With DFT-PBEsol, we obtain for GeSiN2O [No. 4] a static permittivity of 6.8. Calculations on K3ClI2 [P-3m1] with DFT-PBEsol yield a bulk modulus of 14 GPa. Calculations on Hf3ZrO8 [I-42m] (-3% uniaxial strain along [001]) with DFT-PBEsol yield a lattice constant a of 5.054 Å, a lattice constant c of 9.976 Å, a density of 9.837 g/cm³, a mean distance to the nearest neighbour of 2.072 Å, a shortest distance from O to its first shell of neighbours of 2.069 Å and a longest distance from O to its first shell of neighbours of 2.568 Å. With DFT-PBEsol, we obtain for ditantalum pentoxide [No. 2] an energy of formation of -2.85 eV/atom. In experiments on Ta2O5 (phase not stated), the formation enthalpy is -488.8 kcal/mol (298 K, combustion calorimetry). With DFT-PBE, we obtain for Ga3PO7 [R3m] (+3% biaxial strain in the (0001) plane) a theoretical smallest direct gap of 2.787 eV. With DFT (r2SCAN), we obtain for Ni2LuSi2 [No. 139] ((001) biaxial strain, ε = -3%) (remark: without LO-TO splitting) a top optical phonon of 428 cm-1. Calculations on Cd2ZnMg3S3Se3 [No. 8] with DFT (r2SCAN) yield a mean electron mass of 0.19 m_e. Calculations on TiSnPb2O6 [No. 25] (shear strain of +4.5% between the [100] and [010] directions) with DFT-PBE (remark: doubtful) yield a hole mass (harmonic mean over directions) of 0.687 m_e. Calculations on a sheet of GeSb2S2Te2 (-0.8% biaxial strain in its plane) with DFT (LDA) (remark: doubtful) yield an ionization energy of 6.40 eV. With DFT-PBE, we obtain for NiAs-type zirconium monotelluride [No. 194] (remark: doubtful) a mean Fermi velocity of 3.038 10⁵ m/s. With DFT (LDA), we obtain for alpha-ditantalum carbide ((0001) biaxial strain, ε = -1%) (remark: without LO-TO splitting) a top optical phonon of 694 cm-1. Calculations on Zn4ScNaAs4 [No. 10] with DFT (r2SCAN) yield a shear modulus (Hill average) of 41.26 GPa, a Young's modulus (Hill average) of 102.7 GPa, a Poisson's ratio (Hill average) of 0.245, a longitudinal speed of sound in a polycrystal of 4.773 km/s and a transverse speed of sound in a polycrystal of 2.775 km/s. Calculations on tungsten diarsenide [No. 139] with DFT (LDA) yield an energy of formation of 0.18 eV/atom. With RPBE, we obtain for Zn2SeTe [No. 160] (+1% uniaxial strain parallel to [0001]) a lowest optical phonon at the zone centre (negative if imaginary) of 44.20 cm⁻¹. Calculations on Fe8Co7Ni [P4/mmm] with MACE-MPA-0 (machine-learned potential) yield a bulk modulus of 203 GPa. Calculations on SnIn2Ni2Sb [No. 115] with DFT-PBE (remark: doubtful: it includes the strain energy of another functional's geometry) yield an energy of formation of -0.15 eV/atom. Calculations on In4Ag2LiNaS8 [No. 5] ((001) biaxial strain, ε = +1.5%) with PBEsol+D3(BJ) (remark: doubtful: it includes the strain energy of another functional's geometry) yield an energy relative to the unstrained cell of 4.522 meV/atom. With MACE-MPA-0 (machine-learned potential), we obtain for In3CoLu2 [No. 194] a bulk modulus of 77 GPa. Calculations on SnMgAs2 [No. 46] with DFT-PBE yield an energy of formation of 0.09 eV/atom. With rev-vdW-DF2, we obtain for Pb2AsI [No. 38] a lattice constant a of 4.575 Å, a lattice constant b of 4.485 Å, a lattice constant c of 12.86 Å, a density of 7.758 g/cm³, a mean distance to the nearest neighbour of 2.960 Å and a shortest distance from Pb to its first shell of neighbours of 2.693 Å. With DFT-PBE, we obtain for InGa3N4 [No. 139] (remark: doubtful) a density of states within about 0.2 eV of the Fermi level of 0.028 states/eV per atom. Calculations on AgNaClBr [No. 160] ((0001) biaxial strain, ε = +3%) with PBE+D3 (remark: without LO-TO splitting) yield a top optical phonon of 161 cm-1. Calculations on AuNiPdSn [P3m1] with DFT (r2SCAN) yield a mean Fermi velocity of 4.326 10⁵ m/s. Calculations on ZnO [F-43m] (-3% uniaxial strain along [111]) with Tersoff (force field) (remark: without LO-TO splitting) yield a top optical phonon of 665 cm-1. When unstrained ZnO (P63mc) is measured, the highest zone-centre phonon is 551.7 cm⁻¹ (single crystal, 10 K, inelastic neutron scattering). Calculations on V2Ti2Si3Ge [No. 6] (-1.2% uniaxial strain parallel to [100]) with DFT (r2SCAN) yield a density of states within about 0.2 eV of the Fermi level of 0.631 states/eV per atom, an energy relative to the unstrained cell of 1.880 meV/atom and a uniaxial stress, positive in tension of -3.427 GPa. With PET-MAD-S 1.6+D3(BJ) (machine-learned potential), we obtain for lead zirconate titanate 50/50 [No. 99] ((110) biaxial strain, ε = -1.2%) a volume of 13.4 Å³/atom. Calculations on AlCrLa2O6 [No. 148] with rSCAN yield a mean electron mass of 1.69 m_e. Calculations on antiferrodistortive strontium titanium trioxide ((001) biaxial strain, ε = -1.5%) with DFT-PBEsol yield a volume of 11.6 Å³/atom. As measured, unstrained SrTiO3 (I4/mcm) has a volume of 11.84 Å³/atom (diffraction). With DFT-PBEsol, we obtain for FeB-type manganese monoboride a longest distance from B to its first shell of neighbours of 1.798 Å. With PW91, we obtain for CuCo [No. 187] a density of states within about 0.2 eV of the Fermi level of 0.999 states/eV per atom, a mean Fermi velocity of 3.219 10⁵ m/s, a spin polarisation near the Fermi level of -66.77 % and a largest spin moment on one atom of 1.674 μB. With DFT-PBEsol, we obtain for Cd2SSe [No. 160] (remark: doubtful: two programs disagree under PBEsol) a mean electronic relative permittivity of 7.133 and a long-wavelength refractive index (mean over directions) of 2.671. In the lab, Cd2SSe (alloy, P63mc) shows a refractive index of 2.35 (film, transmission). With PET-MAD-S 1.6 (machine-learned potential), we obtain for Ga2Li [No. 191] a bulk modulus of 49 GPa.